Calculated properties

r2SCAN gives Ruddlesden–Popper Li2O7SrTa2 (Cmcm) a volume of 11.8 Å³/atom. Experiment gives Li2O7SrTa2 (I4/mmm) a volume of 11.83 Å³/atom (diffraction).
r2SCAN+rVV10 predicts that triclinic H2O6Se2Sr (P-1) has a volume of 13.4 Å³/atom.
r2SCAN+rVV10 gives MgIn2Se2S2 (R-3m) a volume of 25.5 Å³/atom.
r2SCAN+U gives cubic BaO3V (Pm-3m) a volume of 12.2 Å³/atom.
r2SCAN+U gives monoclinic As2BaFeO8 (C2/m) a volume of 14.2 Å³/atom.
r2SCAN predicts that rock-salt ThC (Fm-3m) has a volume of 19.3 Å³/atom.
r2SCAN gives triclinic O12Sc4Ti3 (P1) a volume of 10.7 Å³/atom.
r2SCAN+rVV10 gives tetragonal Br3OU (P42/mnm) a volume of 29.7 Å³/atom.